First-principles data

TPSSh predicts that hexagonal Na3P (P63/mmc) has a volume of 23.6 Å³ per atom. As measured, Na3P (P63/mmc) has a volume of 23.32 Å³/atom (165 K, diffraction).
vdW-DF-cx gives Ca₃GeO (Imma) a volume of 20.7 Å³ per atom. In the lab, Ca3GeO (Pm-3m) shows a volume of 21.14 Å³/atom (diffraction).
DFT-r2SCAN gives AlBNAs (Pmm2) a volume of 12.1 Å³ per atom.
DFT-r2SCAN predicts that Al₄P₃As (Pmm2) has a volume of 21.1 Å³ per atom.
DFT-PBEsol predicts that In₂Ga₅As₇ (I-4m2) has a shear modulus (Hill average) of 36.45 GPa, a Young's modulus (Hill average) of 91.94 GPa, an elastic constant C11 of 118.8 GPa, an elastic constant C12 of 25.40 GPa, an elastic constant C13 of 47.45 GPa and an elastic constant C33 of 98.78 GPa.
BLYP predicts that HfAu2 (I4/mmm) has a formation energy of -0.56 eV per atom.
DFT-r2SCAN gives Na₂LiTaS₄ (P-42m) (remark: doubtful) a hole mass (harmonic mean over directions) of 3.577 m_e.
r²SCAN+D4 gives LiBeAs (P6₃mc) a hole mass (harmonic mean over directions) of 0.231 m_e.
DFT-r2SCAN predicts that AgAlSe₂ (P3m1) (-0.5% biaxial strain in the (0001) plane) has a strain normal to the (0001) plane of 0.269 %.
DFT-r2SCAN gives TiZnIn₂ (P4/mmm) (on the lattice of ScZnIn2) a mean distance to the nearest neighbour of 3.051 Å and a mean distance from the Ti site to its 12 nearest neighbours of 3.060 Å.
DFT (LDA) gives TeO₃ (P6₃22) (remark: doubtful: it includes the strain energy of another functional's geometry) an energy relative to the R-3c structure of 63.01 meV/atom.
B1WC gives MgCuZn₂O₄ (Pmm2) a net magnetic moment of 0.12 μB per atom.